First-principles data

MnP-type IrSi (Pnma) was studied in PBEsol, where its DOS within ~0.2 eV of EF equals 0.369 states/eV per atom.
Within PBE, monoclinic Nb6C5(110) surface (C2/m, #12) (thickness t = 9.1 Å) is found to have a DOS within ~0.2 eV of EF of 0.516 states/eV per atom.
cubic nickel monosulfide(001) surface (Fm-3m, #225) (thickness t = 14.0 Å) was studied in r2SCAN, where its DOS within ~0.2 eV of EF equals 0.765 states/eV per atom.
The (11-20) surface of NbBSi2 (R3m) (4.7 Å film) was studied in PBEsol, where its DOS within ~0.2 eV of EF equals 0.481 states/eV per atom.
Within LDA, MnPSe3 (C2/m) is found to have a DOS within ~0.2 eV of EF of 0.364 states/eV per atom, a spin polarization near EF of 44.33 % and a largest local magnetic moment (spin contribution) of 4.423 Bohr magnetons. Experiment gives MnPSe3 (R-3) an ordered moment of 4.67 μB (for Mn, give or take 0.15, at 15 K, by neutron total scattering, on a powder).
L11 NiCu was studied in PBE (remark: doubtful), where its DOS within ~0.2 eV of EF equals 0.876 states/eV per atom and its spin polarization near EF equals -23.53 %.
Within PBE+rVV10L, hexagonal Mn3Ir (P6_3/mmc, #194) is found to have a DOS within ~0.2 eV of EF of 1.113 states/eV per atom.
A (111) film of AuIn2 (ca. 11 Å thick, outermost indium exchanged for silicon) was studied in PBE, where its DOS within ~0.2 eV of EF equals 0.326 states/eV per atom.
Within PBEsol, orthorhombic HfTiC2(010) surface (Pmmn, #59) (thickness t = 4.5 Å) is found to have a DOS within ~0.2 eV of EF of 0.159 states/eV per atom.
orthorhombic TaW2(010) surface (Fmmm, #69) (thickness t = 11.5 Å) was studied in PBE, where its DOS within ~0.2 eV of EF equals 0.668 states/eV per atom.
Fe3NiB2 (Fmm2) was studied in PBEsol (remark: doubtful), where its DOS within ~0.2 eV of EF equals 0.669 states/eV per atom.
monoclinic WMo2AlN4 (Cm, #8) was studied in PBE, where its DOS within ~0.2 eV of EF equals 0.378 states/eV per atom, its polycrystalline shear modulus in the Voigt-Reuss-Hill approximation equals 58.91 GPa and its modulus of elasticity (Hill average) equals 153.0 GPa.
A sheet of HfZrSe2Te2 (Pm) (2 layers) was studied in PBE, where its DOS within ~0.2 eV of EF equals 0.208 states/eV per atom.
Within RPBE, rutile vanadium dioxide(001) surface (thickness t = 7.1 Å) is found to have a DOS within ~0.2 eV of EF of 0.441 states/eV per atom, a spin polarization near EF of 97.72 % and a largest local magnetic moment (spin contribution) of 1.014 Bohr magnetons.
tetragonal HfTiNbN3 (I4mm, #107) was studied in RPBE, where its DOS within ~0.2 eV of EF equals 0.358 states/eV per atom.
Within PBE, orthorhombic ZrTiGe2(010) surface (Amm2, #38) (thickness t = 5.8 Å) is found to have a DOS within ~0.2 eV of EF of 0.880 states/eV per atom.